First-principles data

HISS gives AgCoTe4 in P2/m (remark: without LO-TO splitting) a highest Γ-point phonon frequency of 263 1/cm.
DFT (PBEsol) predicts that Sn2Te5Zn3 in I-4m2 has a min. optical phonon freq. at Γ (imag. as negative) of -36.40 1/cm.
DFT (r2SCAN) predicts that CoCN2 in P63/mmc (-3% biaxial strain in the (0001) plane, other dimensions held) (remark: without LO-TO splitting) has a highest Γ-point phonon frequency of 2026 1/cm.
hybrid DFT (HSE06) predicts that Al4Sr in I4/mmm (remark: doubtful) has a DOS within ~0.2 eV of EF of 0.399 states/eV per atom.
AM05 predicts that GeSiSn2 in Pmm2 has a shear sound speed (polycrystalline) of 2.531 km s⁻¹ and an elastic Debye temperature θD of 275.8 K.
DFT-LDA gives BaSrOsH6 in F-43m a harmonic mean of the directional hole effective masses of 3.582 mₑ, a Hill shear modulus of 25.33 GPa, an isotropic Young's modulus in the Voigt–Reuss–Hill (VRH) scheme of 65.61 GPa, a highest zone-center phonon frequency of the computed cell of 1880 1/cm, an excess enthalpy over a mechanical mixture of Fm-3m Ba2OsH6 and Fm-3m Sr2OsH6 of 13.73 meV atom⁻¹ and a νH of 0.295.
HSE06+D3(BJ) gives Nb2PdS4Te2 in C2/m a DOS within ~0.4 eV of EF of 0.160 states/eV per atom.
DFT (r2SCAN) predicts that rutile-type IrO2 (shear strain of +3.38% between the [100] and [001] directions) has an average distance from each atom to its closest neighbor of 1.959 Å, a min. O–1NN distance of 1.959 Å and a longest O bond length in the first coordination shell of 2.002 Å.
hybrid DFT (HSE06) predicts that HfTiMoNi in P4mm (on the lattice of HfTiMoPd) has a DOS within ~0.2 eV of EF of 0.600 states/eV per atom and a ⟨vF⟩ of 4.614 10⁵ m/s.
In experiments on GeLi2S4Sr (I-42m), the band gap is 3.75 eV (powder, optical absorption edge). DSH predicts that GeLi2S4Sr in I-42m has a calculated energy band gap of 3.95 eV.
DFT (PBEsol) gives CaLa2O6Ti in R-3 a calculated energy band gap of 3.26 eV.
r2SCAN+SOC gives AsLaPt in Cmcm a DOS within ~0.4 eV of EF of 0.319 states/eV per atom.
DFT (PBEsol) predicts that Al4AsP2Sb in P3m1 has a min. optical phonon freq. at Γ (imag. as negative) of 46.50 1/cm.
DFT (PBEsol) predicts that TaRhNiLi in I-4m2 has a C13 of 178.6 GPa, a C33 of 242.4 GPa, a C44 of 90.37 GPa, a νH of 0.366, a longitudinal acoustic velocity (polycrystalline average) of 4.811 km s⁻¹ and a shear sound speed (polycrystalline) of 2.208 km s⁻¹.
DFT (r2SCAN) gives CNZr4 in Cmmm a cell volume per atom of 16.6 Å3/atom.
DFT (r2SCAN) gives N2TaTi in P321 a phonon-induced electrical resistivity parallel to the basal plane at 300 K of 46.92 μΩ cm, a phonon-limited electrical resistivity ρc at 300 K of 45.39 μΩ cm, a λe-ph of 0.422 and a conduction-electron mean free path at 300 K of 5.244 nm.